Cd$_2$AsI [R$\bar{3}$m] by LDA → ΔE$_f$ -0.30 eV per atom
WP (tungsten phosphide) [I4$_1$md] by r²SCAN → V/N 14.5 Å^3/atom; vs experiment: WP (Pnma): volume 14.39 Å³/atom (diffraction)
CSi7 [Amm2] by r²SCAN → distance from carbon to the furthest atom in its first coordination sphere 2.134 Å
Y$_4$HfZrO$_{10}$ (yttrium hafnium zirconium oxide) [Amm2], +2.25% biaxial strain in the (100) plane by PBE → hole effective mass (harmonic mean over directions) 1.753 m_e, energy relative to the unstrained structure 13.19 meV/atom, mean biaxial stress (tension positive) 5.967 GPa
Cs$_5$AuSb$_2$ (cesium gold antimonide) [R$\bar{3}$m] by PBE → calculated band-gap energy 0.73 eV
LaYTa$_2$O$_8$ (lanthanum yttrium tantalum oxide) [C2] by LDA → CBM effective mass 1.30 m_e
wurtzite InSb [P63mc] by LDA → V/N 33.7 Å^3/atom; vs experiment: InSb (F-43m): volume 33.85 Å³/atom (diffraction)
NbMo intermetallic [Cmmm], +1.5% shear strain between [010] and [100] by PBE (remark: without LO-TO splitting) → top zone-centre optical mode 240 cm^-1
monoclinic NaOH [P21/m], -1% biaxial strain in the (001) plane by r²SCAN → min. optical phonon freq. at Γ (imag. as negative) -265.1 cm^-1, one-third of the trace of the high-frequency dielectric tensor 2.239, n$_∞$ (orientational average) 1.496; vs experiment: unstrained NaOH (orthorhombic, Cmcm): refractive index 1.472 (at 589 nm, greatest principal value)
alpha-Ti, -2.4% biaxial strain in the (0001) plane by EAM (force field) → V/N 17.3 Å^3/atom; vs experiment: unstrained Ti (P63/mmc): volume 17.66 Å³/atom (diffraction)
InYAl$_2$N$_4$ (indium yttrium aluminum nitride) [P3m1] by r²SCAN → calculated band-gap energy 1.82 eV
Na$_2$V$_3$SeO$_8$ [R$\bar{3}$m] by r²SCAN → magnetization M 0.36 μB/atom
NaBiHf$_2$O$_6$ (sodium bismuth hafnium oxide) [P4mm] by r²SCAN → CBM effective mass 0.96 m_e
PdFe intermetallic [R$\bar{3}$m] by PBE → density of electronic states g(E) within roughly 0.2 eV on either side of the Fermi level 0.829 states/eV per atom, mean Fermi speed 3.958 10⁵ m/s, DOS spin polarization near E$_F$ -67.29 %, largest single-site spin moment (m$_{max}$) 2.926 μ_B; vs experiment: PdFe (CuAuI type, P4/mmm): ordered moment 2.85 μB (for Fe)
scheelite-type AgTcO4 [I41/a], +2% uniaxial strain along [001] by r²SCAN → V/N 13.6 Å^3/atom; vs experiment: unstrained AgTcO4 (I41/a): volume 13.84 Å³/atom (100 K, diffraction)
RuRhCo2 [P3m1], +0.75% biaxial strain in the (0001) plane by rSCAN → magnetization M 0.90 μB/atom
SnMoO$_4$F$_2$ [Pmmm] by PET-OMAD-S (machine-learned potential) → min. optical phonon freq. at Γ (imag. as negative) -185.8 cm^-1
Ir2Au2Ga3Al3 [Pm], +1.6% uniaxial strain along [001] by PBE → density of electronic states g(E) within roughly 0.2 eV on either side of the Fermi level 0.212 states/eV per atom
Sn$_3$SSe$_5$ [P3m1], on the lattice of Pt3SSe5 by rev-vdW-DF2 → mean distance to the closest neighbouring atom 2.643 Å, average distance from the Sn site to its 6 nearest neighbors 2.648 Å
InAl$_2$As$_3$ (indium aluminum arsenide) [P3m1] by LDA (remark: doubtful) → density of electronic states g(E) within roughly 0.2 eV on either side of the Fermi level 0.372 states/eV per atom
V$_2$Te$_3$ (vanadium telluride) [R$\bar{3}$], on the lattice of Cr2Te3 by HSE06 → largest single-site spin moment (m$_{max}$) 2.441 μ_B
Mn$_2$BiI (manganese bismuth iodide) [P3m1] by PBE (remark: doubtful) → CBM effective mass 0.44 m_e
Ga$_2$AlPAs$_2$ [Imm2] by r²SCAN → calculated min. direct gap 1.615 eV
La$_2$ScAlO$_6$ (lanthanum scandium aluminum oxide) [P4/mmm] by PBE → CBM effective mass 0.64 m_e